Simulation summary

We ran r²SCAN+D3(BJ) on Al5AsSb4 (space group R3m) and found that its theoretical energy gap is 0.80 eV.

We ran r2SCAN meta-GGA on Mg8S3Se5 (space group R3m) and found that its unit cell dimension a is 4.121 Å and its unit-cell parameter c is 80.88 Å.

We ran DFT (PBEsol) on TiVMnFe (space group P4mm) and found that its average electron speed at the Fermi level is 3.477 10⁵ m/s.

When MnCoGe2 (space group P6/mmm) is calculated with DFT (PBEsol), the unit cell dimension a is 4.960 Å and the unit-cell parameter c is 7.821 Å.

We ran EAM (force field) on the Fe3Ni (010) surface (space group Cmmm) (5.8 Å thick) and found that its surface energy per unit area is 1.61 J/m².

We ran r2SCAN meta-GGA on neutral interstitial B in Ti2CuAl (space group P4/mmm) (32-site supercell) and found that its average DOS within approximately ±0.4 eV of the Fermi level is 0.617 states/eV per atom, its spin polarisation of the electronic states near the Fermi level is 6.53 %, its net spin magnetic moment per cell is 11.42 Bohr magnetons and its maximum spin magnetic moment on a single atom is 0.619 Bohr magnetons.

We ran PBE0@PBE on the (010) surface of InGa5As6 (space group Cm) (18.2 Å film) and found that its CBM depth below vacuum is 3.61 eV.

When the Al4N3F3 (100) surface (space group C2) (16.2 Å thick) is calculated with PBE+D3(BJ), the theoretical energy gap is 1.68 eV.

We ran PET-OMat-S (machine-learned potential) on C replacing N in rock-salt ZrN (space group Fm-3m) (on 1 of 16 sublattice sites) and found that its substitution energy is 1.47 eV.

We ran r²SCAN+rVV10 on the PdNiSi2 (100) surface (space group Pmn21) (10.1 Å thick) and found that its E_vac − EF is 4.82 eV.

We ran r2SCAN meta-GGA on a (010)-oriented surface of rammelsbergite (NiAs2) (14.4 Å thick) and found that its average DOS within approximately ±0.2 eV of the Fermi level is 0.394 states/eV per atom.

When the ilmenite NiTiO3 (0001) surface (9.0 Å thick) is calculated with MACE-MPA-0 (machine-learned potential), the surface energy per unit area is 1.27 J/m².

When hexagonal FeGe (space group P6/mmm) is calculated with DFT-LDA, the net spin moment is 0.63 μB per atom. In the lab, FeGe (cubic B20, P213) shows a saturation moment per atom of 0.5 μB.

We ran rev-vdW-DF2 on a free-standing 2D crystal of Fe2SSe (space group P4mm) (3L) (remark: doubtful) and found that its cleavage energy Ecl is 0.41 J/m².

When the (100) surface of ScCu2PS2 (space group I4/mmm) (7.3 Å film) is calculated with DFT (PBEsol), the surface energy per unit area is 0.84 J/m².

When Cd5Se4Te (space group I-4m2) is calculated with DFT (PBE), the CBM effective mass is 0.05 m0.

We ran HSE06@PBE on a free-standing 2D crystal of GeO (space group P4/nmm) (2L) and found that its CBM depth below vacuum is 3.21 eV.

We ran DFT (PBE) on ScAlN2 (space group R-3m) and found that its cell volume per atom is 10.0 Å^3/atom.

We ran HSE06@PBE on the MgZnO2 (11-20) surface (space group P3m1) (8.2 Å thick) and found that its ionization energy is 7.20 eV.

We ran DFT (PBEsol) on Ga replacing Pt (site 1 of 2) in Fe4CoPt2Ni (space group Amm2) (25% Ga doping) and found that its average DOS within approximately ±0.4 eV of the Fermi level is 1.034 states/eV per atom, its spin polarisation of the electronic states near the Fermi level is -24.60 %, its net spin magnetic moment per cell is 24.33 Bohr magnetons and its maximum spin magnetic moment on a single atom is 2.485 Bohr magnetons.

When the HfSnO4 (100) surface (space group C2/m) (5.3 Å thick) is calculated with r2SCAN meta-GGA, the CBM depth below vacuum is 3.96 eV.

When a neutral H interstitial in beta-Ge3N4 (space group P63/m) (28-atom cell, N-rich) is calculated with PBE+D3(BJ) (remark: doubtful: it includes the strain energy of another functional's geometry), the formation energy E_f is 1.35 eV.

When a free-standing 2D crystal of Al4Ga2Se3S3 is calculated with RPBE, the CBM depth below vacuum is 3.71 eV.

We ran DFT (PBE) on a neutral vacancy on the N sublattice (site 2 of 4) in alpha-Si3N4 (nitrogen-rich, 28 atoms/cell) (remark: doubtful) and found that its formation energy E_f is 5.49 eV.